Calculated properties

## scheelite SrWO4 (space group I41/a), at 4 GPa
PBE results
remark: without LO-TO splitting
highest zone-center phonon: 912 cm-1
experimental value: SrWO4 (I41/a) at ambient pressure: highest zone-centre phonon 921 cm⁻¹ (room-temperature Raman scattering)

## ordered PbS0.75Se0.25 (space group #166), -1.6% [0001] uniaxial strain
PBEsol results
volume: 26.1 Å³/atom

## ordered W0.25Mo0.75O3 (space group #6)
r2SCAN+rVV10 results
computed smallest direct gap: 2.809 eV

## CdNiPd2 (space group #25), with the lattice vectors of Pd2NiZn
PBEsol results
density of states within about 0.2 eV of the Fermi level: 0.904 states/eV per atom
mean Fermi velocity: 2.788 10⁵ m/s
spin polarisation near the Fermi level: -36.10 %
largest spin moment on one atom: 0.298 μB